Computed values

LuCoIrGe2 (I-4m2), -1.5% biaxial strain in the (001) plane; HSE06 hybrid DFT (remark: without LO-TO splitting); top zone-centre optical mode 307 1/cm
GaAlAsSb (R3m), +3% shear strain between [11-20] and [0001]; PET-OMat-S (machine-learned potential); lowest optical phonon frequency at Γ (imaginary shown as negative) 37.92 1/cm
monoclinic wolframite scandium orthoniobate, -1% uniaxial strain along [001]; r2SCAN meta-GGA; computed minimum direct band gap 4.085 eV [measured: unstrained ScNbO4 (monoclinic wolframite-type, P2/c): band gap 4.8 eV (powder, UV-vis diffuse reflectance)]
AlGaTe5 (I-4); LDA+SOC; atomic volume 29.6 Å^3/atom
Mg3Hg3S4Se2 (P4mm); GGA-PBEsol; lowest optical phonon frequency at Γ (imaginary shown as negative) 27.98 1/cm
Tl2Ga2Se3Te (R3m), +2.4% biaxial strain in the (0001) plane; rVV10; E_strain 6.694 meV atom⁻¹; mean in-plane stress (negative in compression) 1.415 GPa
In6AlSb7 (I-4m2); PET-MAD-S 1.6 (machine-learned potential); G_VRH 22.25 GPa; Young's modulus (Voigt–Reuss–Hill average) 57.24 GPa; C11 79.06 GPa; C12 19.76 GPa; C13 35.28 GPa; C33 63.18 GPa
2H-WSe2 (P63/mmc); HSE06+D3; a-axis length 3.266 Å; unit cell dimension c 13.13 Å; density ρ 9.357 g/cm^3; average distance from each atom to its closest neighbor 2.514 Å; minimum first-shell distance around Se 2.514 Å; maximum first-shell Se–neighbour separation r_max 2.514 Å [measured: a = 3.277, c = 12.947 Å (X-ray diffraction), density 9.2 g/cm³ (hexagonal, 298 K)]
Mg2Sn2PAs3 (C2); r2SCAN meta-GGA; hole effective mass (harmonic mean over directions) 0.225 m0
In4Al2P3Sb3 (P3m1); mBEEF; atomic volume 28.4 Å^3/atom
NaLi2Nb3O6 (Cm); LMBJ (remark: doubtful); effective mass of electrons 1.95 m0
CaCdOS (P63mc); SG4; lowest optical phonon frequency at Γ (imaginary shown as negative) 48.19 1/cm; one-third of the trace of the high-frequency dielectric tensor 5.169; mean long-wavelength refractive index 2.273; linear birefringence (e-ray index minus o-ray index) -0.072
Sr3Ti2ZrO9 (P-3m1), -2.4% biaxial strain in the (0001) plane; r2SCAN meta-GGA; out-of-plane strain normal to (0001) 1.897 %
SrIr5 (P6/mmm); DFT-LDA; atomic volume 17.3 Å^3/atom
Cs2Hg2Br2I3Cl (Pm); r2SCAN meta-GGA; formation energy from the elements -1.21 eV per atom
Zr2NbRh (P4/mmm); LDA+SOC; density of states N(E) averaged over approximately EF ± 0.2 eV 1.028 states/eV per atom; average Fermi velocity 3.521 10⁵ m/s
ScAl3Ir4 (Im-3m); TPSS; density of states N(E) averaged over approximately EF ± 0.4 eV 0.232 states/eV per atom
ZrTeS4 (P2/m); HSE06+D3(BJ); computed minimum direct band gap 1.433 eV
K2ZnGeCl6 (R3), +1.5% biaxial strain in the (10-10) plane; HSE06 hybrid DFT; computed minimum direct band gap 4.914 eV; E_strain 0.503 meV atom⁻¹; mean in-plane stress (negative in compression) 0.152 GPa
Na3NbSe4 (I-43m); HSE06 hybrid DFT; computed minimum direct band gap 2.107 eV; hole effective mass (harmonic mean over directions) 0.644 m0
Sc2InAlN4 (P3m1); DD-PBE0; computed minimum direct band gap 3.051 eV
Cs3Ag2Cl2Br3 (I4/mmm); r2SCAN meta-GGA; one-third of the trace of the high-frequency dielectric tensor 2.884; mean long-wavelength refractive index 1.698; linear birefringence (e-ray index minus o-ray index) -0.033
ZnAlAsS (R3m), -2.4% biaxial strain in the (0001) plane; r2SCAN meta-GGA; E_strain 13.36 meV atom⁻¹; mean in-plane stress (negative in compression) -4.263 GPa
B2NP (P3m1), at 16 GPa; r2SCAN meta-GGA (remark: without LO-TO splitting); top zone-centre optical mode 1031 1/cm